DFT (r2SCAN) run on chalcopyrite zinc tin diarsenide finished: average volume per atom = 25 A^3/atom [expt.: volume 25.04 Å³/atom (diffraction)]
DFT (PBEsol) run on ScZn3 (P6_3/mmc), on the lattice of TiZn3 finished: electron-phonon resistivity at 300 K = 17 μΩ cm
PET-OMAD-S (machine-learned potential) run on Sr3SSe2 (Immm) (remark: without LO-TO splitting) finished: highest Γ-point phonon frequency = 202 cm⁻¹
DFT (r2SCAN) run on tetragonal silicon(IV) sulfide (I-42d), +0.8% biaxial strain in the (110) plane finished: E(ε) − E(0) = 0.488 meV/atom, mean in-plane stress σ∥ (positive = tensile) = 0.491 GPa
DFT (PBEsol) run on HfNi4Cu (F-43m) finished: free-carrier plasma energy averaged over all directions = 3.764 eV, ρ0λ averaged over transport directions = 11.82 10⁻¹⁶ Ω m², Voigt-Reuss-Hill Poisson ratio ν_VRH = 0.299, longitudinal acoustic velocity (polycrystalline average) = 5.526 km s⁻¹, vt (polycrystal) = 2.959 km s⁻¹, ΘD (elastic) = 429.0 K
DFT (LDA) run on B3NP2 (Imm2), +3% uniaxial strain along [010] finished: E(ε) − E(0) = 12.20 meV/atom, uniaxial stress σ (positive in tension) = 13.57 GPa
DFT (r2SCAN) run on LaPt3Al2 (P6/mmm), +6.75% shear strain between [0001] and [11-20] finished: mean nearest-neighbour (NN) spacing = 2.629 Å, min. Al–1NN distance = 2.492 Å, d_max from Al to its first coordination shell = 2.639 Å
DFT (PBEsol) run on Cu6SnWSe4S4 (Imm2) finished: formation energy from the elements = -0.4 eV atom⁻¹
hybrid DFT (HSE06) run on IrNiSn4 (P4/mmm) finished: density of states within about 0.2 eV of the Fermi energy = 0.270 states/eV per atom
HISS run on MgPb3O4 (P-43m) (remark: doubtful: the cell is unstable against strain in DFT) finished: second-order elastic constant C11 = 96.76 GPa, second-order elastic constant C12 = 77.01 GPa, second-order elastic constant C44 = -119.0 GPa
hybrid DFT (HSE06) run on InGaMgO4 (R3m) finished: calculated VBM–CBM gap = 3.7 eV
DFT (PBEsol) run on Li2CuAs (P63/mmc) finished: density of states within about 0.2 eV of the Fermi energy = 0.085 states/eV per atom
DFT (r2SCAN) run on In6AsSb5 (Pmm2) finished: formation energy from the elements = -0.3 eV atom⁻¹
r²SCAN+D3(BJ) run on TaNbTiSnS8 (P-1) finished: average distance between Ta and its 6 nearest neighbours = 2.463 Å
DFT (PBEsol) run on HfZr3In2 (P-3m1) finished: density of states within about 0.2 eV of the Fermi energy = 1.060 states/eV per atom
DFT (PBEsol) run on SrCa3Se4 (Pm-3m) finished: Hill shear modulus = 32.99 GPa, Young's modulus E in the Hill approximation = 81.21 GPa, maximum zone-centre vibrational frequency of the computational cell = 187.6 cm⁻¹, energy relative to the composition-weighted average of SrSe and CaSe in their Fm-3m forms = 20.54 meV/atom, Voigt-Reuss-Hill Poisson ratio ν_VRH = 0.231, longitudinal acoustic velocity (polycrystalline average) = 4.791 km s⁻¹
WC run on PbSiO4 (P2/c) (remark: doubtful: it includes the strain energy of another functional's geometry) finished: formation energy from the elements = -1.7 eV atom⁻¹
OFR2 run on BaSrSn2Se4 (P2/m) (remark: doubtful) finished: hole effective mass (harmonic mean over directions) = 0.316 m₀
DFT (LDA) run on Ba3STe2 (P-3m1) finished: hole effective mass (harmonic mean over directions) = 0.399 m₀, Hill shear modulus = 21.54 GPa, Young's modulus E in the Hill approximation = 54.61 GPa, second-order elastic constant C11 = 65.82 GPa, second-order elastic constant C12 = 21.61 GPa
PET-MAD-S 1.6+D3(BJ) (machine-learned potential) run on r-boron monosulfide (R-3m) finished: average volume per atom = 13 A^3/atom
PBEsol+DMFT run on Nb3CoAl3Ge2 (P-62m) finished: largest lasting magnetic moment of any d shell in the paramagnetic regime = 0.138 μ_B, instantaneous d-shell moment (maximum over sites) = 1.754 μ_B, effective mass enhancement = 1.174
r²SCAN+D4 run on CdInAsS (R3m) finished: hole effective mass (harmonic mean over directions) = 0.118 m₀
r²SCANh run on K2GaF5 (P4/mmm) finished: calculated direct gap Eg,dir = 7.849 eV
DFT (PBEsol) run on PtGaGe (F-43m) finished: second-order elastic constant C44 = 29.55 GPa, Voigt-Reuss-Hill Poisson ratio ν_VRH = 0.410, longitudinal acoustic velocity (polycrystalline average) = 3.942 km s⁻¹, vt (polycrystal) = 1.540 km s⁻¹, ΘD (elastic) = 199.8 K
AM05 run on Mn2AlGe (I4mm), on the lattice of Mn2GaGe (remark: doubtful: the result may owe much to the strain of another method's geometry) finished: density of states within about 0.2 eV of the Fermi energy = 0.836 states/eV per atom, average vF = 1.592 10⁵ m/s
HISS run on Si3C (P3m1), at 5 GPa finished: density of states within about 0.2 eV of the Fermi energy = 0.141 states/eV per atom
r²SCAN+rVV10 run on YPd (Cmcm) finished: density of states within about 0.2 eV of the Fermi energy = 0.633 states/eV per atom
r²SCAN-L run on austenite Mn2NiGa finished: average volume per atom = 13 A^3/atom
DD-RSH-CAM run on LuScTe2BrCl (Pmm2) finished: calculated VBM–CBM gap = 1.7 eV
DFT (r2SCAN) run on Ta3NbAs4Se4 (Pm) finished: density of states within about 0.4 eV of the Fermi energy = 0.507 states/eV per atom
DFT (PBEsol) run on KHClI (Pm) (remark: without LO-TO splitting) finished: highest Γ-point phonon frequency = 1811 cm⁻¹
PET-MAD-S 1.6 (machine-learned potential) run on PtSnS (Pca2_1) finished: formation energy from the elements = -0.7 eV atom⁻¹